Simulation summary

1. ScLu3Zr2 [P-62m]: SevenNet-l3i5 (machine-learned potential) isotropic shear modulus μ (Hill approximation) 18.63 GPa, E_Hill 50.99 GPa, single-crystal elastic constant C11 84.72 GPa, single-crystal elastic constant C12 51.27 GPa, single-crystal elastic constant C13 53.50 GPa, single-crystal elastic constant C33 100.0 GPa
2. Ga2TaNbO8 [P2]: r2SCAN meta-GGA lowest Γ-point phonon frequency excluding acoustic modes (imaginary reported as negative) 127.5 cm^-1, ⟨ε_∞⟩ 4.822, directionally averaged long-wavelength refractive index 2.196
3. Ti3C2N [P-3m1]: HSE06 hybrid DFT density of states N(E) averaged over approximately E_F ± 0.2 eV 0.170 states/eV per atom
4. Pt5InAl4 [P4/mmm]: DFT-LDA density of states N(E) averaged over approximately E_F ± 0.2 eV 0.307 states/eV per atom
5. LiKSTe4 [I-4]: HISS calculated smallest direct gap 1.009 eV
6. Hf4PdIn [P2/m]: BEEF-vdW average volume per atom 21.1 Å^3/atom
7. scheelite-type YVO4: PBE0-1/3+SOC calculated electronic band gap 6.21 eV [observed: YVO4 (I41/amd): optical gap = 3.7 eV (powder, 295 K, inflection point of the photoluminescence excitation edge)]
8. B20 NiSi [P213], +1.2% uniaxial strain along [001]: r2SCAN meta-GGA lowest Γ-point phonon frequency excluding acoustic modes (imaginary reported as negative) 110.0 cm^-1
9. TlCu2Bi [Pmmn]: WC formation energy from the elements 0.24 eV per atom
10. K2GaH5 [P4/mmm]: r2SCAN meta-GGA ε(0) 23.2
11. Mn2YBiO6 [R3]: DFT (PBEsol) lowest Γ-point phonon frequency excluding acoustic modes (imaginary reported as negative) 110.3 cm^-1
12. Ba2Sc2P2C [I4/mmm], at the lattice parameters of Ba2Sc2P2O: DFT-LDA calculated electronic band gap 0.00 eV
13. FeGa [Pm-3m]: DFT (PBEsol) density of states N(E) averaged over approximately E_F ± 0.2 eV 1.158 states/eV per atom, mean Fermi velocity ⟨v_F⟩ 2.803 10⁵ m/s, spin polarization ratio near the Fermi energy -72.93 %, isotropic shear modulus μ (Hill approximation) 91.30 GPa, E_Hill 237.8 GPa, single-crystal elastic constant C11 266.6 GPa
14. InGaAs2O8 [P-1]: DFT-LDA electron effective mass m* 0.22 m_0
15. orthorhombic ZnGeN2, under biaxial strain of +0.75% in the (001) plane: DFT (PBEsol) (remark: without LO-TO splitting) highest optical phonon frequency at Γ 754 cm^-1 [observed: unstrained ZnGeN2 (Pna21): highest zone-centre phonon = 785.9 cm⁻¹ (single crystal, polarized micro-Raman)]
16. CaLaCu [Cmcm]: DFT (PBEsol) density of states N(E) averaged over approximately E_F ± 0.2 eV 1.063 states/eV per atom